First-principles data

MnTiO4 (No. 84)
functional: r²SCAN+U
elastic shear modulus: 48 GPa
E-modulus: 128 GPa

MgGa2SnN4 (No. 7)
functional: r²SCAN
ΔH_f: -0.55 eV atom⁻¹

Co8Ga7Ge5 (P3m1)
functional: r²SCAN
ρ: 8.27 g/cc
formation energy with respect to competing phases: 33 meV atom⁻¹
cohesive energy (E_coh): 3.98 eV atom⁻¹
DOS at E_F: 0.52 per eV per atom

Ba4Sm2Cu5NbO14(100) slab (No. 127)
functional: r²SCAN
specific surface energy: 1.15 J/m²

Hg3Cd8MoTe8Se4 (Cm)
functional: r²SCAN+rVV10
V/N: 32.3 Å^3/atom

FeAlO3 (C2/m)
functional: r²SCAN+U
theoretical direct band gap: 2.80 eV

ThAl2 (No. 141)
functional: r²SCAN
ΔH_f: -0.50 eV atom⁻¹
expt.: ThAl2 (P6/mmm): formation enthalpy -140 kJ/mol, or -0.485 eV/atom (298 K, direct synthesis calorimetry)

Na2Ba2HgPo2Te (R-3m)
functional: G0W0 from r²SCAN (with r²SCAN's spin-orbit coupling added)
theoretical direct QP gap (G₀W₀+SOC): 1.91 eV
theoretical G0W0+SOC direct–fundamental gap difference: 0.10 eV

Pd5AuSn2 (Cmmm)
functional: r²SCAN
bulk modulus B_0: 159 GPa

SrLa2TaS6Cl (No. 4)
functional: r²SCAN
elastic shear modulus: 20 GPa
E-modulus: 51 GPa

BaLa2O4 (No. 227)
functional: r²SCAN
ΔH_f: -3.42 eV atom⁻¹

Ba2NiPtO6 (P-3m1)
functional: r²SCAN+U
magnetization M: 0.00 μB/atom

AgZn2GaSe4 (No. 121)
functional: r²SCAN+rVV10
bulk modulus B_0: 65 GPa

CoNi2B(110) slab (No. 62)
functional: r²SCAN
specific surface energy: 2.41 J/m²

La4CuAl3O12 (No. 2), neutral O-site vacancy
functional: r²SCAN
vacancy-induced change in total magnetic moment: 0.00 μB

Ba2Ir3O10(100) slab (No. 12)
functional: BEEF-vdW, on RPBE's structures
ΔE_ads of O* (DFT, BEEF-vdW): 2.41 eV
OOH adsorption energy (BEEF-vdW): 3.84 eV
difference in adsorption energies (O minus OOH) at the BEEF-vdW level: -1.43 eV

LuMg2Ni (No. 63)
functional: r²SCAN
V/N: 20.7 Å^3/atom

rhombohedral perovskite LaGaO3, ion: O, by: vacancy, directions: 3
functional: a search for hops corrected in HSE06 (with a learned potential, which alone relaxed some or all structures)
HSE06 migration energy for three-dimensional vacancy-mediated O diffusion: 0.27 eV

NbMo2O8 (No. 12)
functional: r²SCAN+rVV10
remark: the magnetic order is undecided
magnetization M: 0.04 μB/atom

Pt3Pb7 (Im-3m)
functional: r²SCAN
magnetization M: 0.00 μB/atom

AlSi12C12NH (No. 164)
functional: HSE
theoretical direct band gap: 2.94 eV

Rb2BaAu4 (I-42d)
functional: r²SCAN
magnetization M: 0.00 μB/atom

C15 ScCo2(100) slab
functional: r²SCAN
work function: 3.67 eV

CaV2O4 (P21/c)
functional: r²SCAN+U
magnetization M: 0.00 μB/atom